First-principles data

At the PBEsol level, the (100) face of ZnRuBaP (P4/nmm) (4.0 Å film) shows a work function φ of 3.3 eV. At the r2SCAN+SOC level, the point defect N_{i}⁰ in Nb2Ti5HfN8 (I4/mmm) (32-atom cell, from the pure elements) shows a defect formation energy of 3.5 eV. At the MACE-MPA-0 (machine-learned potential) level, the point defect v_{Au}⁰ in Cu4Au2La3 (C2/m) (27-atom cell, from the pure elements) shows a defect formation energy of 2.0 eV. According to PET-OMat-S (machine-learned potential), the point defect Hf_{Zr} in AgAuZrMg (F-43m) (1 in 8) has a substitution energy of 0.2 eV. At the HSE06 level, InGa3Se4 (Pm-3m) shows a calculated band gap E_g of 0.0 eV. According to N12, Ni9Hf2As (P4/mmm) has a DOS near E_F (about ±0.4 eV) of 0.428 states/eV per atom. At the LDA level, MgPd3 (Fmmm) shows an atomic volume of 15 Å3/atom. According to vdW-DF-cx, W substituting for Ge in GeS2 (P42/nmc) (1 in 8) has a substitution energy of 0.2 eV. At the HSE06 level, P substituting for O (4-fold site) in MgCuVO4 (Cmcm) (1 in 16) shows a substitution energy of 5.3 eV. According to r2SCAN, Ca4In3 (R-3) has a cell length a of 14.64 angstrom and a c-axis length of 6.685 angstrom. According to PBEsol, WHfSi2C4 (P3m1) has a DOS near E_F (about ±0.2 eV) of 0.325 states/eV per atom. Measurements on Mg0.25Zn0.75O (alloy, P63mc) find a band gap of 3.83 eV (film, optical absorption). At the r2SCAN+D4 level, ordered Mg0.25Zn0.75O (Cmcm) shows a calculated max. energy gap near E_F of 1.938 eV and a calculated energy gap between occupied and unoccupied states of 1.938 eV. At the HSE06 level, the (100) surface of Ga2Al3O8 (C2/m) (13.5 Å film) (remark: doubtful: it includes the strain energy of another functional's geometry) shows a specific surface energy of 1.1 J m⁻². According to PBEsol, Ru2Te3 (R-3) has a stiffness matrix element C33 of 120.9 GPa, a stiffness matrix element C44 of 34.74 GPa, a Poisson's ratio (Hill) of 0.405, a polycrystalline longitudinal elastic wave velocity v_l of 3.481 km s⁻¹, a transverse wave speed c_T in a polycrystalline solid of 1.392 km s⁻¹ and a Debye temperature derived from elastic moduli of 167.9 K. According to HSE06, the (010) face of ordered AlAs0.6Sb0.4 (Cm) (8.3 Å film) has a specific surface energy of 0.7 J m⁻². At the PBEsol level, SnPtY (P-62m) shows a DOS near E_F (about ±0.2 eV) of 0.314 states/eV per atom, a Hill shear modulus of 59.64 GPa, a Young's modulus (Voigt–Reuss–Hill average) of 153.8 GPa, a stiffness matrix element C11 of 204.7 GPa, a stiffness matrix element C12 of 76.09 GPa and a stiffness matrix element C13 of 93.32 GPa.